r2SCAN gives LiTlSb (F-43m) a photon-energy span of the hyperbolic band of 0.00 eV, a CIELAB chroma C*$_{ab}$ of 12, a CIE 1976 lightness (L*) of 80, a CIELAB red–green component of -7, a b* of -10 and a lowest plasma energy ħω_p over all polarisations of 6.66 eV.
r²SCAN+rVV10 gives ClSSc (Pmmn, No. 59) an enthalpy of formation of -2.35 eV per atom.
r2SCAN predicts that vulcanite CuTe (Pmmn) has a lowest plasma energy ħω_p over all polarisations of 0.68 eV, a solar absorptivity of a planar surface of 49 %, a daylight transmittance at a film thickness of 200 nm of 7 %, an intermediate-to-maximum principal plasma frequency ratio of 0.68, a reflectance at 555 nm of 35 % and a plasmonic figure of merit −ε′/ε″ at 555 nm of 0.00.
HSE06 predicts that sodium bismuth sulfide (R-3m, No. 166) has a calculated minimum direct energy gap of 2.25 eV. When NaBiS2 (alloy, Fm-3m) is measured, the band gap is 1.4 eV (nanostructure, optical absorption).
r²SCAN+rVV10 gives Na$_{3}$SbTe$_{4}$ (I-43m, No. 217) a net magnetic moment μ of 0.00 μB per atom.
r2SCAN predicts that Be$_{3}$RhZn$_{2}$ (R-3m, No. 166) has a net magnetic moment μ of 0.00 μB per atom.
r²SCAN+rVV10 gives SeI2 (P4/mmm) a mean atomic volume of 34.3 Å³ per atom.
r²SCAN, of the electrons alone gives KNaO$_{5}$Ti$_{2}$ (Cm, No. 8) an optical index n of 1.844 and a double refraction of 0.172.
r2SCAN predicts that Ac$_{2}$MgO$_{4}$ (I4/mmm, No. 139) (remark: without LO-TO splitting) has a highest Γ-point phonon frequency of 666 cm^-1.
r2SCAN gives IrNiRh (Imm2, No. 44) a D$_{calc}$ of 15.22 g/cc, an E$_{hull}$ (compound itself excluded from the hull) of 36 meV/atom, a cohesive energy (E$_{coh}$) of 5.72 eV per atom and a total DOS at the Fermi energy of 1.27 per eV per atom.
the Wannier-Mott model (on r²SCAN's masses and permittivity) gives AsCsK$_{2}$ (Fm-3m, No. 225) an effective Bohr radius of the Mott-Wannier exciton of 23.1 angstrom and a Wannier-Mott exciton binding energy of 0.051 eV.
r2SCAN predicts that ThIrAu (P4/nmm) has an enthalpy of formation of -0.86 eV per atom.
r2SCAN predicts that LiNaPd (Pnma, No. 62) has a mean atomic volume of 18.4 Å³ per atom.
r2SCAN gives Fe2P-type GePt$_{2}$ (P-62m, No. 189) a solar absorptivity of a planar surface of 44 %, a plasmonic figure of merit −ε′/ε″ at 800 nm of 0.00, a reflectance at 800 nm of 54 %, a daylight transmittance at a film thickness of 10 nm of 16 %, a reflectance difference between polarizations at 800 nm of 8 points and an intermediate-to-maximum principal plasma frequency ratio of 0.74.
r²SCAN, from the optical spectrum gives SrCaPd (Pnma) a free-carrier plasma frequency ω$_{p}$ of 2.69 eV.
DD-RSH-CAM with spin-orbit coupling gives Mg$_{2}$P$_{2}$Se$_{6}$ (R-3, No. 148) a calculated VBM–CBM gap of 3.41 eV.